Computed values

Experimentally, Ba3InS4Cl (I4/mcm) has a volume of 27.93 Å³/atom (296 K, diffraction). When Ba3InS4Cl (I4/mcm) is calculated with AM05, the volume is 27.7 Å3/atom.

When K2Mn(SO4)2·2H2O (P-1, No. 2) is calculated with optB88-vdW, the spin moment at the Mn site is 4.17 μ_B.

When GdCOB (Cm, No. 8) is calculated with r2SCAN0 (remark: in its own antiferromagnetic order), the net magnetization is 0.00 μ_B/atom.

We ran B3LYP on silicon pyrophosphate (Pa-3, No. 205) (remark: the highest of several) and found that its zone-centre longitudinal optic mode frequency is 1339 cm^-1.

When ZnBa3Sb2O9 (P6_3/mmc, No. 194) is calculated with HSE06+D3, the ε_inf is 3.77.

Experiment gives BiOBr (P4/nmm) a = 3.915, c = 8.076 Å (tetragonal). When PbFCl-type bismuth oxybromide is calculated with rev-vdW-DF2, the a is 3.944 angstrom and the c lattice constant is 8.202 angstrom.

In experiments on AgZr (P4/nmm), the volume is 19.85 Å³/atom (diffraction). We ran vdW-DF2 on B11 AgZr and found that its volume is 21.9 Å3/atom.

When GdVO4 (I41/amd) is calculated with LDA (remark: in its own antiferromagnetic order), the net magnetization is 0.00 μ_B/atom.

When InN (P63mc) is measured, the C12 is 104 GPa (wurtzite, 300 K). When InN (P63mc) is measured, the C11 is 225 GPa (film, grazing-incidence inelastic x-ray scattering) and the C13 is 108 GPa (film, grazing-incidence inelastic x-ray scattering). When indium nitride is calculated with revPBE+D3, the orientation-averaged shear modulus G is 50.8 GPa, the tensile modulus (isotropic) is 135 GPa, the ν_iso is 0.324, the c11 is 202 GPa, the c12 is 100 GPa and the c13 is 82.9 GPa.

We ran mTASK on monoclinic zinc tungstate (using the r²SCAN-relaxed structure) and found that its computed smallest direct band-gap energy E_g,dir is 3.87 eV.

Experiment gives Ag2MoO4 (Fd-3m) a = 9.28 Å (H1_1 (spinel type), diffraction). When spinel silver molybdate is calculated with LAK, the a is 9.438 angstrom.

In the lab, SrSiO3 (C2/c) shows a volume of 14.87 Å³/atom (293 K, diffraction). When pseudowollastonite-type strontium metasilicate is calculated with optB86b-vdW, the volume is 14.9 Å3/atom.